Simulation summary

r2SCAN gives tetragonal Nb6MnRu (I4/mmm) (remark: metallic, and in good metals electrons carry most of the heat) a ratio of bulk to shear moduli (K/G) of 3.31, a longitudinal speed of sound of 5.28 km/s, a shear-wave speed c_s of 2.45 km/s, an average sound velocity of 2.76 km/s, a Debye temperature θ_D of 321 K and a minimum lattice thermal conductivity of 0.86 W/m-K.

r2SCAN+rVV10 predicts that SnTe5 (P2/m) (remark: metallic, and in good metals electrons carry most of the heat) has a ratio of bulk to shear moduli (K/G) of 3.19, a longitudinal speed of sound of 2.91 km/s, a shear-wave speed c_s of 1.37 km/s, an average sound velocity of 1.54 km/s, a Debye temperature θ_D of 144 K and a minimum lattice thermal conductivity of 0.31 W/m-K.

r2SCAN predicts that AuIrF6 (P-1) has a ratio of bulk to shear moduli (K/G) of 2.74, a longitudinal speed of sound of 2.44 km/s, a shear-wave speed c_s of 1.21 km/s, an average sound velocity of 1.36 km/s, a Debye temperature θ_D of 167 K and a minimum lattice thermal conductivity of 0.46 W/m-K.

r2SCAN+rVV10 gives monoclinic BaBiCuSe3 (P21/m) a ratio of bulk to shear moduli (K/G) of 1.85, a longitudinal speed of sound of 3.49 km/s, a shear-wave speed c_s of 1.95 km/s, an average sound velocity of 2.18 km/s, a Debye temperature θ_D of 214 K and a minimum lattice thermal conductivity of 0.45 W/m-K.

r2SCAN gives orthorhombic Dy2Tl (Pmmn) (remark: metallic, and in good metals electrons carry most of the heat) a ratio of bulk to shear moduli (K/G) of 2.12, a longitudinal speed of sound of 3.03 km/s, a shear-wave speed c_s of 1.63 km/s, an average sound velocity of 1.82 km/s, a Debye temperature θ_D of 179 K and a minimum lattice thermal conductivity of 0.38 W/m-K.

r2SCAN predicts that monoclinic GdRuO4 (C2/c) has a ratio of bulk to shear moduli (K/G) of 2.16, a longitudinal speed of sound of 6.04 km/s, a shear-wave speed c_s of 3.23 km/s, an average sound velocity of 3.61 km/s, a Debye temperature θ_D of 466 K and a minimum lattice thermal conductivity of 1.3 W/m-K.

r2SCAN+rVV10 gives Ge8Se7S (P-1) a ratio of bulk to shear moduli (K/G) of 1.42, a longitudinal speed of sound of 3.30 km/s, a shear-wave speed c_s of 1.99 km/s, an average sound velocity of 2.20 km/s, a Debye temperature θ_D of 229 K and a minimum lattice thermal conductivity of 0.50 W/m-K.

r2SCAN gives hexagonal BaGa4O7 (P63/m) a ratio of bulk to shear moduli (K/G) of 2.13, a longitudinal speed of sound of 6.53 km/s, a shear-wave speed c_s of 3.51 km/s, an average sound velocity of 3.92 km/s, a Debye temperature θ_D of 499 K and a minimum lattice thermal conductivity of 1.4 W/m-K.

r2SCAN gives Sr2Pt4Ge3Si (P-4m2) (remark: metallic, and in good metals electrons carry most of the heat) a ratio of bulk to shear moduli (K/G) of 3.56, a longitudinal speed of sound of 3.86 km/s, a shear-wave speed c_s of 1.75 km/s, an average sound velocity of 1.97 km/s, a Debye temperature θ_D of 218 K and a minimum lattice thermal conductivity of 0.57 W/m-K.

r2SCAN+rVV10 gives tetragonal MgCdGe2As4 (I-4) a ratio of bulk to shear moduli (K/G) of 2.10, a longitudinal speed of sound of 4.57 km/s, a shear-wave speed c_s of 2.47 km/s, an average sound velocity of 2.75 km/s, a Debye temperature θ_D of 282 K and a minimum lattice thermal conductivity of 0.62 W/m-K.

r2SCAN predicts that monoclinic Sr3PdSn3 (C2/m) (remark: metallic, and in good metals electrons carry most of the heat) has a ratio of bulk to shear moduli (K/G) of 1.77, a longitudinal speed of sound of 3.72 km/s, a shear-wave speed c_s of 2.11 km/s, an average sound velocity of 2.35 km/s, a Debye temperature θ_D of 223 K and a minimum lattice thermal conductivity of 0.45 W/m-K.

r2SCAN gives rhombohedral YTi6Sn4 (R-3m) (remark: metallic, and in good metals electrons carry most of the heat) a ratio of bulk to shear moduli (K/G) of 1.85, a longitudinal speed of sound of 5.23 km/s, a shear-wave speed c_s of 2.93 km/s, an average sound velocity of 3.26 km/s, a Debye temperature θ_D of 356 K and a minimum lattice thermal conductivity of 0.83 W/m-K.

r2SCAN gives tetragonal Cu4Au4Al3 (I4/mmm) (remark: metallic, and in good metals electrons carry most of the heat) a ratio of bulk to shear moduli (K/G) of 4.23, a longitudinal speed of sound of 4.09 km/s, a shear-wave speed c_s of 1.74 km/s, an average sound velocity of 1.96 km/s, a Debye temperature θ_D of 240 K and a minimum lattice thermal conductivity of 0.71 W/m-K.

r2SCAN+U gives tetragonal Sr3Fe2O4Cl2 (I4/mmm) a ratio of bulk to shear moduli (K/G) of 1.71, a longitudinal speed of sound of 5.38 km/s, a shear-wave speed c_s of 3.08 km/s, an average sound velocity of 3.42 km/s, a Debye temperature θ_D of 399 K and a minimum lattice thermal conductivity of 0.98 W/m-K.

r2SCAN+rVV10 predicts that tetragonal KAgSe (P4/nmm) has a ratio of bulk to shear moduli (K/G) of 2.23, a longitudinal speed of sound of 3.32 km/s, a shear-wave speed c_s of 1.76 km/s, an average sound velocity of 1.96 km/s, a Debye temperature θ_D of 199 K and a minimum lattice thermal conductivity of 0.44 W/m-K.

r2SCAN gives rhombohedral HfNb2Cr8Al (R3m) (remark: metallic, and in good metals electrons carry most of the heat) a ratio of bulk to shear moduli (K/G) of 2.66, a longitudinal speed of sound of 6.36 km/s, a shear-wave speed c_s of 3.18 km/s, an average sound velocity of 3.57 km/s, a Debye temperature θ_D of 444 K and a minimum lattice thermal conductivity of 1.2 W/m-K.

r2SCAN predicts that tetragonal Y2ScPd9 (P4/mmm) (remark: metallic, and in good metals electrons carry most of the heat) has a ratio of bulk to shear moduli (K/G) of 2.48, a longitudinal speed of sound of 4.75 km/s, a shear-wave speed c_s of 2.43 km/s, an average sound velocity of 2.72 km/s, a Debye temperature θ_D of 317 K and a minimum lattice thermal conductivity of 0.82 W/m-K.

r2SCAN+rVV10 predicts that monoclinic C2H4N8O2Zn (C2/c) has a ratio of bulk to shear moduli (K/G) of 3.60, a longitudinal speed of sound of 4.66 km/s, a shear-wave speed c_s of 2.10 km/s, an average sound velocity of 2.37 km/s, a Debye temperature θ_D of 330 K and a minimum lattice thermal conductivity of 1.1 W/m-K.

r2SCAN gives orthorhombic ScZnGaGe (Pmmm) (remark: metallic, and in good metals electrons carry most of the heat) a ratio of bulk to shear moduli (K/G) of 2.41, a longitudinal speed of sound of 4.61 km/s, a shear-wave speed c_s of 2.38 km/s, an average sound velocity of 2.67 km/s, a Debye temperature θ_D of 310 K and a minimum lattice thermal conductivity of 0.79 W/m-K.

r2SCAN gives cubic ScTiRu2 (Fm-3m) (remark: metallic, and in good metals electrons carry most of the heat) a ratio of bulk to shear moduli (K/G) of 2.24, a longitudinal speed of sound of 6.16 km/s, a shear-wave speed c_s of 3.26 km/s, an average sound velocity of 3.64 km/s, a Debye temperature θ_D of 437 K and a minimum lattice thermal conductivity of 1.1 W/m-K.

r2SCAN gives tetragonal ScZr5Ru4 (P4/mmm) (remark: metallic, and in good metals electrons carry most of the heat) a ratio of bulk to shear moduli (K/G) of 1.96, a longitudinal speed of sound of 5.22 km/s, a shear-wave speed c_s of 2.88 km/s, an average sound velocity of 3.21 km/s, a Debye temperature θ_D of 360 K and a minimum lattice thermal conductivity of 0.87 W/m-K.

r2SCAN+U predicts that rhombohedral MnZrO3 (R-3) has a ratio of bulk to shear moduli (K/G) of 2.78, a longitudinal speed of sound of 6.64 km/s, a shear-wave speed c_s of 3.28 km/s, an average sound velocity of 3.68 km/s, a Debye temperature θ_D of 474 K and a minimum lattice thermal conductivity of 1.4 W/m-K.

r2SCAN gives Ti3Ru4Zn (R-3m) (remark: metallic, and in good metals electrons carry most of the heat) a ratio of bulk to shear moduli (K/G) of 2.31, a longitudinal speed of sound of 6.24 km/s, a shear-wave speed c_s of 3.27 km/s, an average sound velocity of 3.66 km/s, a Debye temperature θ_D of 451 K and a minimum lattice thermal conductivity of 1.2 W/m-K.

r2SCAN predicts that In5Sn4Bi (P4/mmm) (remark: metallic, and in good metals electrons carry most of the heat) has a ratio of bulk to shear moduli (K/G) of 7.16, a longitudinal speed of sound of 2.69 km/s, a shear-wave speed c_s of 0.92 km/s, an average sound velocity of 1.05 km/s, a Debye temperature θ_D of 104 K and a minimum lattice thermal conductivity of 0.28 W/m-K.

r2SCAN gives cubic TaFe4Pd (F-43m) (remark: metallic, and in good metals electrons carry most of the heat) a ratio of bulk to shear moduli (K/G) of 2.01, a longitudinal speed of sound of 5.52 km/s, a shear-wave speed c_s of 3.02 km/s, an average sound velocity of 3.37 km/s, a Debye temperature θ_D of 425 K and a minimum lattice thermal conductivity of 1.2 W/m-K.

r2SCAN gives MgZr2Pt9 (P4/mmm) (remark: metallic, and in good metals electrons carry most of the heat) a ratio of bulk to shear moduli (K/G) of 2.31, a longitudinal speed of sound of 4.58 km/s, a shear-wave speed c_s of 2.40 km/s, an average sound velocity of 2.68 km/s, a Debye temperature θ_D of 318 K and a minimum lattice thermal conductivity of 0.83 W/m-K.

r2SCAN gives Hf3Zn3C (Fd-3m) (remark: metallic, and in good metals electrons carry most of the heat) a ratio of bulk to shear moduli (K/G) of 1.54, a longitudinal speed of sound of 4.88 km/s, a shear-wave speed c_s of 2.87 km/s, an average sound velocity of 3.19 km/s, a Debye temperature θ_D of 380 K and a minimum lattice thermal conductivity of 0.95 W/m-K.

r2SCAN predicts that orthorhombic SrIrSn2 (Cmcm) (remark: metallic, and in good metals electrons carry most of the heat) has a ratio of bulk to shear moduli (K/G) of 1.78, a longitudinal speed of sound of 3.62 km/s, a shear-wave speed c_s of 2.05 km/s, an average sound velocity of 2.28 km/s, a Debye temperature θ_D of 234 K and a minimum lattice thermal conductivity of 0.51 W/m-K.

r2SCAN predicts that monoclinic Ca2Au2Al3 (C2/m) (remark: metallic, and in good metals electrons carry most of the heat) has a ratio of bulk to shear moduli (K/G) of 1.83, a longitudinal speed of sound of 4.30 km/s, a shear-wave speed c_s of 2.42 km/s, an average sound velocity of 2.69 km/s, a Debye temperature θ_D of 290 K and a minimum lattice thermal conductivity of 0.67 W/m-K.

r2SCAN gives hexagonal ZrTe (zirconium monotelluride) (P-6m2) (remark: metallic, and in good metals electrons carry most of the heat) a ratio of bulk to shear moduli (K/G) of 1.70, a longitudinal speed of sound of 4.88 km/s, a shear-wave speed c_s of 2.80 km/s, an average sound velocity of 3.11 km/s, a Debye temperature θ_D of 320 K and a minimum lattice thermal conductivity of 0.70 W/m-K.

r2SCAN+rVV10 predicts that triclinic C24H18Cl4N2O8 (P-1) has a ratio of bulk to shear moduli (K/G) of 2.52, a longitudinal speed of sound of 3.96 km/s, a shear-wave speed c_s of 2.02 km/s, an average sound velocity of 2.26 km/s, a Debye temperature θ_D of 310 K and a minimum lattice thermal conductivity of 0.94 W/m-K.

r2SCAN+rVV10 predicts that monoclinic Bi2S3 (bismuth sulfide) (C2/m) has a ratio of bulk to shear moduli (K/G) of 2.59, a longitudinal speed of sound of 3.49 km/s, a shear-wave speed c_s of 1.76 km/s, an average sound velocity of 1.98 km/s, a Debye temperature θ_D of 199 K and a minimum lattice thermal conductivity of 0.44 W/m-K. Experiment gives Bi2S3 (Pnma) a longitudinal speed of sound of 2.864 km/s, a transverse speed of sound of 1.6 km/s and a mean speed of sound of 1.781 km/s.